We ran DFT-PBEsol on KCsCl2 (R-3m, no. 166) and found that its V/N is 53 A^3/atom. When K2GeH6 (P-3m1) is calculated with DFT-PBEsol, the elastic stiffness coefficient c13 is 8.74 GPa, the elastic stiffness coefficient c33 is 31.45 GPa, the elastic stiffness coefficient c44 is 11.76 GPa, the Poisson's ratio from the Hill-averaged bulk and shear moduli is 0.217, the longitudinal wave speed c_L in a polycrystal is 4.164 km/s and the transverse acoustic velocity v_T in polycrystalline form is 2.503 km/s. We ran PET-OMat-S (machine-learned potential) on CoPdO2 delafossite and found that its V/N is 11 A^3/atom. When TlAgI2 (I4/mcm, no. 140) (P = 1 GPa) is calculated with DFT-HSE06, the V/N is 33 A^3/atom. When TlAgI2 (I4/mcm) at ambient pressure is measured, the volume is 33.30 Å³/atom (diffraction).